DFT results

With rev-vdW-DF2, we obtain for GeO2Sn (P4mm) a ΔH_f of -1.33 eV/atom.
Calculations on NiVP2O8 (P21/m) with PBE+U yield a ΔH_f of -2.41 eV/atom.
With DFT-r2SCAN, we obtain for HgSe2Sn (P-6m2) (remark: doubtful: it includes the strain energy of another functional's geometry) a ΔH_f of -0.14 eV/atom.
With DFT-r2SCAN, we obtain for CoGe2IrMn2 (P-6m2) (remark: doubtful: it includes the strain energy of another functional's geometry) a ΔH_f of -0.21 eV/atom.
As measured, K3As (P63/mmc) has a formation enthalpy of -190 kJ/mol (298 K, thermochemical tables). With DFT (LDA), we obtain for potassium arsenide (P6_3/mmc) (remark: doubtful: it includes the strain energy of another functional's geometry) a ΔH_f of -0.37 eV/atom.
Calculations on TaCrAl10 (P312) with DFT (LDA) yield a ΔH_f of -0.14 eV/atom.
Calculations on GaAl6As7 (R3m) with PBE+D3(BJ) (remark: doubtful: it includes the strain energy of another functional's geometry) yield a ΔH_f of -0.41 eV/atom.
With PET-OMat-S (machine-learned potential), we obtain for CuNd2S4 (I4/mmm) a ΔH_f of -1.40 eV/atom.
Calculations on MoO9TeW (P3m1) with DFT-PBE yield a ΔH_f of -1.59 eV/atom.
Calculations on S3Sb4Te3 (Immm) with DFT (LDA) yield a ΔH_f of 0.00 eV/atom.
Calculations on CaCo2O7Sb2 (C2) with PBE+U yield a ΔH_f of -1.80 eV/atom.
With LAK, we obtain for Al3InMg3O12Sc2 (Cm) (remark: doubtful: it includes the strain energy of another functional's geometry) a ΔH_f of -3.20 eV/atom.